Simulation summary

monoclinic Cu3In2AlO6(100) surface [C2/m], 10.1 Å thin film / RPBE / ionization potential (IP) 4.7 eV
2H-AlP(11-20) surface, 3.9 Å thin film / hybrid DFT (HSE06) / ionization potential (IP) 6.5 eV
tetragonal GaPO4(100) surface [I-4], 9.9 Å thin film / DFT (PBE) / ionization potential (IP) 8.5 eV
beta-Sn3N4(0001) surface [P63/m], 8.6 Å thin film / DFT (PBEsol) / ionization potential (IP) 5.8 eV [expt.: Sn3N4 (Fd-3m): ionisation energy = 5.9 eV (film)]
2H-WTe2, ultrathin sheet, 3L / SCAN / ionization potential (IP) 4.7 eV
monoclinic Sn2SeTe [P21/m], ultrathin sheet, 1-layer / DFT (LDA) / ionization potential (IP) 4.5 eV
PbSnSe2 [P4/nmm], (100) surface, 6.5 Å film / DFT (LDA) / ionization potential (IP) 4.8 eV
orthorhombic PdPtS2(110) surface [Pmm2], 9.0 Å thin film / DFT (PBE) / ionization potential (IP) 5.3 eV
ScGaO3 [C2/m], (100) surface, 6.3 Å film / DFT (PBE) / ionization potential (IP) 6.6 eV
monoclinic HfO2(001) surface, 5.3 Å thin film / DFT (PBEsol) (remark: doubtful: a label or description may not fit the structure that was computed) / ionization potential (IP) 7.1 eV
trigonal MgZn3S2Se2(11-20) surface [P3m1], 8.0 Å thin film / DFT (r2SCAN) / ionization potential (IP) 6.3 eV
ZrSiO4 [I-4m2], (100) surface, 5.6 Å film / DFT (PBE) / ionization potential (IP) 5.9 eV
zinc-blende BAs(110) surface, 10.2 Å thin film / r2SCAN+D3(BJ) / ionization potential (IP) 5.4 eV
rhombohedral MgHgS2(11-20) surface [R3m], 4.1 Å thin film / HSE06@PBE / ionization potential (IP) 6.9 eV
monoclinic ZrSe3 [P21/m], ultrathin sheet, 1-layer / r2SCAN+rVV10 / ionization potential (IP) 5.6 eV
Cu2InAlO4 [P-3m1], (10-10) surface, 8.0 Å film / PBE+D3(BJ) / ionization potential (IP) 4.9 eV
trigonal Ga2SeS [P3m1], ultrathin sheet, 3L / DFT (r2SCAN) (remark: doubtful) / ionization potential (IP) 5.9 eV
Si4C [R3m], (11-20) surface, 3.5 Å film / DFT (PBEsol) / ionization potential (IP) 5.0 eV
monoclinic Sn2SiGe3(010) surface [Cm], 8.4 Å slab, dangling bonds saturated with H / DFT (PBEsol) / ionization potential (IP) 4.6 eV
KLaTiO4 [P4/nmm], (100) surface, 3.8 Å film / DFT (r2SCAN) / ionization potential (IP) 5.5 eV
FeAlF5 [Immm], (100) surface, 9.0 Å film / DFT (PBEsol) / ionization potential (IP) 4.4 eV
monoclinic Al8Te2Se3S3 [Cm], ultrathin sheet, 2L / vdW-DF-C09 (remark: doubtful) / ionization potential (IP) 5.1 eV
InGaSe2, ultrathin sheet / DFT (PBE) (remark: doubtful) / ionization potential (IP) 6.0 eV
Zr2SnPtS8 [C2/m], sheet, 2 layers / DFT (LDA) / ionization potential (IP) 6.6 eV
tetragonal InAl2As3(100) surface [I-4m2], 8.2 Å thin film / SCAN / ionization potential (IP) 5.4 eV
wurtzite GaN [P63mc], (10-10) surface, 5.6 Å film / PW91 / ionization potential (IP) 5.8 eV [expt.: GaN (P63mc): ionisation energy = 7.5 eV (p-type; sum of electron affinity and band gap)]
trigonal Al5InSb6(10-10) surface [P31m], 19.6 Å thin film / DFT (LDA) / ionization potential (IP) 4.9 eV
orthorhombic GaAl4Sb5(100) surface [Imm2], 8.7 Å thin film / DFT (PBEsol) / ionization potential (IP) 4.8 eV
BN [F-43m], (110) surface, 7.7 Å film / DFT (PBEsol) / ionization potential (IP) 6.6 eV
monoclinic SnGeSiN4(010) surface [P21/m], 6.3 Å thin film / PBE+D3(BJ) / ionization potential (IP) 5.9 eV
monoclinic As2Se3 [C2/m], ultrathin sheet, 1-layer / PBE+D3(BJ) / ionization potential (IP) 5.1 eV
monoclinic Sb4Se3S3 [P2/m], ultrathin sheet, 1-layer / PBEsol+D3(BJ) / ionization potential (IP) 5.6 eV